HSE gives C1 Ge1 Si4 (space group Cm) an elastic Debye temperature of 656.6 K. GGA-PBEsol predicts that Ca4BiS2I (space group I4/mmm) has a mean electron effective mass of 0.28 m_e. GGA-PBEsol predicts that Al2 In6 O1 (space group Fm-3m) (with the lattice vectors of Sc6Al2O) (remark: without LO-TO splitting) has a highest zone-center phonon frequency of 297 cm-1. r²SCAN predicts that double perovskite tricalcium tungstate (under biaxial strain of +2.4% in the (100) plane) has a volume of 13.2 Å³/atom. In experiments on unstrained Ca3WO6 (P21/c), the volume is 12.91 Å³/atom (diffraction). r²SCAN gives Ba1 Mg1 O2 (space group P4/mmm) (remark: doubtful: the cell and its end members may not have kept one structure) an energy of mixing from MgO and BaO in the Fm-3m structure of 694.1 meV/atom. GGA-PBEsol gives Cd1 Hg2 Te5 Zn2 (space group Imm2) a shear modulus (Hill average) of 17.04 GPa, a Young's modulus (Hill average) of 45.36 GPa, a Poisson's ratio (Hill average) of 0.331, a longitudinal speed of sound in a polycrystal of 3.170 km/s, a transverse speed of sound in a polycrystal of 1.593 km/s and an elastic Debye temperature of 168.0 K. AM05 gives BeSO4 (space group I-4) (at 4.5 GPa) a calculated smallest direct gap of 7.771 eV. GGA-PBEsol gives Ni2Sn3 (space group P-3m1) an elastic constant C33 of 90.16 GPa, an elastic constant C44 of 15.75 GPa, a Drude plasma energy (mean over directions) of 6.496 eV, a Drude plasma energy (in the basal plane) of 6.335 eV, a Drude plasma energy (along c) of 6.806 eV and a resistivity times mean free path, ρλ (mean over directions) of 9.264 10⁻¹⁶ Ω m². LDA (VWN) predicts that Ag1 Hf2 Li1 Pd2 (space group Amm2) has a calculated band gap of 0.00 eV. Stillinger-Weber (force field) gives Hg7S3Te4 (space group Imm2) a bulk modulus of 51 GPa. SevenNet-l3i5 (machine-learned potential) predicts that O5 Rb1 Sr2 Ta1 (space group Immm) has a shear modulus (Hill average) of 49.75 GPa, a Young's modulus (Hill average) of 127.1 GPa, a Poisson's ratio (Hill average) of 0.277, a longitudinal speed of sound in a polycrystal of 5.271 km/s, a transverse speed of sound in a polycrystal of 2.926 km/s and an elastic Debye temperature of 380.6 K. GGA-PBEsol predicts that I6 Na1 Rb2 Tl1 (space group R-3) (remark: without LO-TO splitting) has a highest zone-center phonon frequency of 143 cm-1. SevenNet-0 (machine-learned potential) gives Bi1 Ca4 O1 P1 (space group I4mm) a lowest optical phonon at the zone centre (negative if imaginary) of 59.58 cm⁻¹. MACE-MPA-0+D3(BJ) (machine-learned potential) gives La2 O6 Sr1 Ti1 (space group C2/m) a formation energy of -3.42 eV/atom. LDA predicts that Al5 As3 Se3 (space group Pmm2) has a calculated band gap of 1.10 eV. GGA-PBEsol gives Sr2PdPtH8 (space group C2/m) a hole mass (harmonic mean over directions) of 0.544 m_e, a shear modulus (Hill average) of 19.06 GPa, a Young's modulus (Hill average) of 49.62 GPa, a Poisson's ratio (Hill average) of 0.302 and a longitudinal speed of sound in a polycrystal of 3.441 km/s. PET-OMat-S (machine-learned potential) predicts that Ba2 Ge1 Zn1 (space group R3m) has a formation energy of -0.37 eV/atom. GGA-PBEsol predicts that As3 Ga3 In2 P2 (space group Imm2) (under biaxial strain of -2% in the (001) plane) has a volume of 23.2 Å³/atom. PET-MAD-S 1.6 (machine-learned potential) gives yttrium disilicide (space group P6/mmm) (uniaxial strain ∥ [0001]: +1.6%, transverse dimensions constant) (remark: without LO-TO splitting) a highest zone-center phonon frequency of 398 cm-1. HSE predicts that Mg1 Pd6 W1 (space group P4/mmm) has a calculated band gap of 0.00 eV. AM05 gives Cs2GeClBr5 (space group I4mm) a formation energy of -1.52 eV/atom. r²SCAN predicts that F3 In1 Pd1 (space group Pm-3m) has a volume of 15.6 Å³/atom. HSE12s predicts that N3 Sr3 Ta1 (space group Cmcm) (with the lattice vectors of Ca3TaN3) has a calculated band gap of 1.45 eV. r²SCAN predicts that Ag1 Mg4 Sc3 (space group Im-3m) has a formation energy of -0.04 eV/atom.